We ran HSE06 on a 2D sheet of scandium chloride and found that its ionization potential is 9.17 eV.
When a neutral Ge-site vacancy (next to 3 Si and 1 Sn) in ordered Sn0.5Ge0.25Si0.25 in P3m1, #156 (32-atom cell) is calculated with r2SCAN, the mean outward shift of the defect site's first shell of neighbours is -0.512 Å and the largest shift of a host atom is 2.046 Å.
Experimentally, bulk Na3Sb (α, P63/mmc) has a band gap of 1.1 eV. We ran HSE06@PBE on hexagonal sodium antimonide(0001) (19.1 Å film) and found that its theoretical smallest direct gap is 1.067 eV.
We ran r2SCAN on β-TaNO(001) (10.3 Å film) and found that its ionization potential is 7.20 eV.
We ran PBE+rVV10L on BiSbTe3 in R3m, #160 (remark: doubtful: the gap is so narrow that the bands may be crossed or inverted) and found that its theoretical smallest direct gap is 0.062 eV.
When CaSO3 in Pnma is calculated with MACE-MPA-0 (machine-learned potential), the volume is 14.3 Å³/atom.
Measurements on bulk Mo0.5W0.5S2 (alloy, P63/mmc) find a smallest direct gap of 1.86 eV (300 K, A exciton transition energy, exciton binding not added). When a sheet of WMoS4 in Pmma (1 layer) is calculated with PBE0@PBE, the theoretical smallest direct gap is 3.068 eV.
When ordered Sn0.875Si0.125 in I-42m, #121 is calculated with r2SCAN (remark: doubtful: it includes the strain energy of another functional's geometry), the energy of mixing from Sn and Si in the I41/amd structure is 52.84 meV/atom.
When substitutional W in bcc niobium (1 in 32) is calculated with r2SCAN (remark: doubtful), the substitution energy is -0.06 eV.
We ran r2SCAN+rVV10 on substitutional Li on the Mg site in MgLaGa in P31m, #157 (1 in 9) (remark: doubtful: it includes the strain energy of another functional's geometry) and found that its substitution energy is 0.19 eV.
We ran PBEsol+D3 on α-tin(111) in Fd-3m, #227 (7.5 Å film, hydrogen-capped) and found that its ionization potential is 4.54 eV.
When In3AlGa2P3As3(10-10) in P31m, #157 (12.3 Å film) is calculated with PBEsol, the electron affinity is 4.01 eV.
We ran HSE06 on Na4CuPdF8 in P-1, #2 and found that its theoretical gap between filled and empty levels is 3.562 eV and its largest spin moment on one atom is 0.811 μB.
When Y3ScCu4 in Im-3m, #229 is calculated with PET-OMAD-S (machine-learned potential) (remark: doubtful: the cell and its end members may not have kept one structure), the energy of mixing from YCu and ScCu in the Pm-3m structure is 20.06 meV/atom.
Experimentally, GeO2 (P42/mnm) has a volume of 9.23 Å³/atom (diffraction). When β-quartz germania is calculated with PBE, the volume is 16.8 Å³/atom.
When WC-type CrC in P-6m2 is calculated with optB88-vdW, the density of states within about 0.2 eV of the Fermi level is 0.312 states/eV per atom and the mean Fermi velocity is 3.818 10⁵ m/s.
We ran LDA on a 2D sheet of ordered W0.5Mo0.5S0.5Se1.5 in Cm, #8 (2 layers) and found that its theoretical band gap is 1.06 eV.
When the (11-20) surface of CoNi in R-3m (6.1 Å film) is calculated with PBEsol, the density of states within about 0.2 eV of the Fermi level is 1.310 states/eV per atom and the largest spin moment on one atom is 1.887 μB.
When undoped ZnO (hexagonal, P63mc) is measured, the band gap is 3.3 eV. When substitutional Cu on the Zn site in B1 zinc oxide (1 in 16) is calculated with HSE06, the theoretical widest gap near the Fermi level is 2.404 eV, the theoretical gap between filled and empty levels is 2.404 eV, the net spin moment of the cell is 1 μB and the largest spin moment on one atom is 0.728 μB.
When a (100) thin film of In6Al (about 12 Å thick, with Cd for the outermost In) is calculated with PBEsol, the theoretical band gap is 0.00 eV.
When a neutral Ge-on-Si antisite (site 2 of 2) in GeSi5N8 in I-4 (28-atom cell, from the pure elements) is calculated with PET-OMat-S (machine-learned potential), the formation energy is 2.25 eV.
When Si2GeC(010) in Cm, #8 (6.9 Å film) is calculated with PBEsol, the surface energy is 0.78 J/m2.
When the (11-20) surface of ZnLa2P2Te in P-6m2 (6.9 Å film) is calculated with RPBE (remark: doubtful: it includes the strain energy of another functional's geometry), the surface energy is 0.60 J/m2.
When Ba2YNbO6 in Fm-3m is calculated with r2SCAN+rVV10, the formation energy is -3.47 eV/atom.
We ran rev-vdW-DF2 on GaAl2PAs2 in P3m1 and found that its theoretical band gap is 1.32 eV.
When SnO (P4/nmm) is measured, the electron affinity is 3.8 eV (printed film about 4 nm thick, UPS). When a 2D sheet of tin monoxide in Pmn2_1, #31 (4 layers) is calculated with r2SCAN, the electron affinity is 3.27 eV.
When TaNbN in P31m is calculated with LAK (remark: doubtful: it includes the strain energy of another functional's geometry), the formation energy is -0.99 eV/atom.
When neutral F at an interstitial site in In3GaAl2N6 in P3m1, #156 (36-atom cell) is calculated with PBEsol (remark: doubtful: the moment doesn't fit the electron count, so bands are partly filled on this k-mesh), the net spin moment of the cell is 0.734 μB and the largest spin moment on one atom is 0.267 μB.
When substitutional N on the O site (2-fold site) in kalsilite (KAlSiO4) in P6_3, #173 (4.17% N) is calculated with PBEsol, the theoretical widest gap near the Fermi level is 3.541 eV and the theoretical gap between filled and empty levels is 0.000 eV.
In experiments on GaP (F-43m), the band gap is 2.25 eV (p-type). We ran PBEsol on zinc-blende gallium phosphide in F-43m, #216 and found that its theoretical band gap is 1.47 eV.
When a neutral Zn-site vacancy in CsCl-type ZnAu (32-atom cell) is calculated with r2SCAN, the density of states within about 0.4 eV of the Fermi level is 0.236 states/eV per atom.
When the (11-20) surface of MgZn4S4Se in R3m (5.8 Å film) is calculated with r2SCAN, the mean distance to the nearest neighbour is 2.300 Å, the distance between the film's outermost nuclei is 4.345 Å and the shortest distance between two atoms is 2.243 Å.